Simulation summary

Calculations on SrAl6Si4 (space group R-3c) with PBEsol yield a formation energy of 0.0 eV per atom.

Calculations on Na2SiP2 (space group Ibam) with r2SCAN, of the electrons alone, at long wavelengths yield a birefringence δ of 0.469 and a refractive index of 2.457.

Calculations on Pb5Bi2O4F8 (space group P-1) with r2SCAN+rVV10 yield a magnetic moment per atom of 0.0 Bohr magnetons per atom.

With HSE06, we obtain for InAsO<sub>4</sub> (space group I-4, no. 82) a cell volume per atom of 20 Å^3/atom.

With r2SCAN, we obtain for Ac<sub>2</sub>Zr<sub>3</sub>O<sub>9</sub> (space group Pmma, no. 51) a wavenumber of the strongest IR band of 240 cm-1, an integrated molar absorption coefficient of the strongest IR line of 3345 km/mol per formula unit, a total integrated infrared absorption intensity per unit volume of 90.29 km/mol per Å³, an IR intensity ratio I<sub>max</sub>/ΣI of 18 % and a maximum zone-center phonon frequency without the nonanalytic correction of 803 cm-1.

With r2SCAN+rVV10, we obtain for YAgTe<sub>2</sub> (space group P-3m1, no. 164) a computed band gap of 0.8 eV.

With r2SCAN, we obtain for Th2PbBiPo2 (space group P-4m2) an electron-phonon resistivity at 300 K along the direction of highest conductivity of 12.11 μΩ-cm, a maximum-to-minimum directional resistivity ratio of 32.89, a phonon-limited resistivity at 77 K from the Ziman formula (r2SCAN) of 3.84 μΩ-cm, a temperature coefficient of resistivity (TCR) due to electron-phonon scattering at 300 K, calculated with r2SCAN of 0.34 % per K, a r2SCAN Drude scattering time τ at 300 K of 17.0 fs and a plasma energy ħω_p (r2SCAN) of 4.01 eV.

Calculations on LiSrAs (space group Pnma, no. 62) with r2SCAN+rVV10 yield a formation energy of -1.2 eV per atom.

With HSE06, we obtain for BeGeN<sub>2</sub> (space group Cmmm, no. 65) a computed smallest valence-to-conduction band separation at the same k-point of 4.24 eV, a density ρ of 4.80 g/cc and a signed distance to the hull of all other phases (positive above) of 53 meV/atom. In experiments on BeGeN2 (Pmc21), the band gap is 4.9 eV (powder, diffuse reflectance).

With r2SCAN, we obtain for SrPtSi (space group P2<sub>1</sub>3, no. 198) a magnetic moment per atom of 0.0 Bohr magnetons per atom.

Calculations on BeHCl (space group I-4m2) with r2SCAN yield a density ρ of 1.62 g/cc, a signed distance to the hull of all other phases (positive above) of 32 meV/atom and an E<sub>coh</sub> of 3.32 eV per atom.

Calculations on Hf2Ni (space group I4/mcm) (temperature: 1200) with PET-MAD, by classical dynamics at 300 K yield a linear CTE at 300 K (MD, universal potential) of 10.0 ppm/°C.

Calculations on ordered MoTe<sub>0.5</sub>Se<sub>1.5</sub> (space group P3m1, no. 156) with optB86b-vdW yield a density ρ of 7.12 g/cc and a signed distance to the hull of all other phases (positive above) of 19 meV/atom.

Calculations on CsPbI3 (space group P63/mmc) with r2SCAN+rVV10 yield a density ρ of 5.10 g/cc, a signed distance to the hull of all other phases (positive above) of 39 meV/atom and an E<sub>coh</sub> of 2.80 eV per atom.

With HSE06, we obtain for Li<sub>2</sub>TlSb (space group Fm-3m, no. 225) a computed smallest valence-to-conduction band separation at the same k-point of 0.48 eV.

Calculations on Nb2AuC (space group P63/mmc) with linear response in PBEsol yield an electron-phonon coupling constant of 0.40.

With r2SCAN, we obtain for Na<sub>5</sub>Ir<sub>2</sub>(HF<sub>2</sub>)F<sub>10</sub> (space group P-1, no. 2) a cell volume per atom of 13 Å^3/atom.

With r2SCAN, we obtain for LaPtGe<sub>2</sub> (space group Cmcm, no. 63) a plasma energy ħω_p (r2SCAN) of 4.38 eV, a r2SCAN resistivity of a square wire of width 8 nm at 300 K of 36.6 μΩ-cm, a phonon-limited resistivity at 77 K from the Ziman formula (r2SCAN) of 5.76 μΩ-cm, a temperature coefficient of resistivity (TCR) due to electron-phonon scattering at 300 K, calculated with r2SCAN of 0.349 % per K, a r2SCAN Drude scattering time τ at 300 K of 8.6 fs and a maximum-to-minimum directional resistivity ratio from the r²SCAN functional of 2.75.

With PBE, we obtain for Cs<sub>2</sub>Au (space group Pnma, no. 62) a formation energy of -0.2 eV per atom.

Calculations on montroydite (HgO) with r2SCAN+D4 yield a static k value of 10. In experiments on HgO (Pnma), the static permittivity is 12.6 (red, 298 K, at 100 kHz).

Calculations on SrIrGe<sub>3</sub> (space group I4mm, no. 107) with PBEsol yield a density ρ of 8.30 g/cc and an electronic density of states at the Fermi level N(E<sub>F</sub>) of 0.33 per eV per atom.

With PBEsol, we obtain for Ni3GeTe2 (space group P63/mmc) a formation energy of -0.3 eV per atom.

Calculations on BaCu<sub>6</sub>P<sub>2</sub> (space group I4/mmm, no. 139) with r2SCAN+rVV10 yield a cell volume per atom of 16 Å^3/atom.

Calculations on Rb<sub>3</sub>Cl<sub>2</sub> (space group R-3m, no. 166) with rev-vdW-DF2 yield a magnetic moment per atom of 0.0 Bohr magnetons per atom.

Calculations on monoclinic Ag<sub>2</sub>Te with r2SCAN yield an energy width of the hyperbolic regime of 0.00 eV, a chroma of 3, a L* of 71, an a* of 0.00, a b* color value (+ yellow, − blue) of -3 and a total solar absorptance of a smooth, flat surface of 59 %.

With LDA, we obtain for La<sub>2</sub>MgO<sub>4</sub> (space group Cmce, no. 64) a static k value of 34.

With HSE06, we obtain for In<sub>2</sub>ZrBr<sub>6</sub> (space group P4/mnc, no. 128) a computed smallest valence-to-conduction band separation at the same k-point of 2.92 eV.

With LDA, we obtain for KSbCl<sub>6</sub> (space group R-3m, no. 166) an inverse absorption coefficient α⁻¹ at 30.4 nm from time-dependent density functional theory of 110.5 nm, an inverse absorption coefficient α⁻¹ at 58.4 nm from time-dependent density functional theory of 11.2 nm, a 30.4 nm reflectivity calculated with time-dependent DFT of 0.34 %, a 58.4 nm reflectivity calculated with time-dependent DFT of 7.2 % and a ratio of the absorption depth at 30.4 nm to that at 58.4 nm of 9.9.

Calculations on CoPS (space group P213) with HSE06 yield a computed band gap of 2.1 eV. As measured, CoPS (pyrite-type derivative, tetragonal) has a band gap of 0.4 eV (298 K).

Calculations on Lu<sub>4</sub>Nb<sub>3</sub>VO<sub>16</sub> (space group C2, no. 5) with r2SCAN+rVV10 yield a density ρ of 7.64 g/cc, a signed distance to the hull of all other phases (positive above) of 10 meV/atom and an E<sub>coh</sub> of 7.14 eV per atom.

Calculations on SnP3 (space group R-3m) with linear response in PBEsol yield an electron-phonon coupling constant of 0.42.

Calculations on Th<sub>7</sub>Ru<sub>3</sub> (space group P6<sub>3</sub>mc, no. 186) with r2SCAN yield a total solar absorptance of a smooth, flat surface of 31 %, a −ε<sub>1</sub>/ε<sub>2</sub> at 633 nm of 0.42, a reflectivity at 633 nm of 67 %, a luminous transmittance in daylight (10 nm film) of 17 %, a polarised reflectance contrast ΔR at 633 nm of 7 points and an intermediate-to-maximum principal plasma frequency ratio of 1.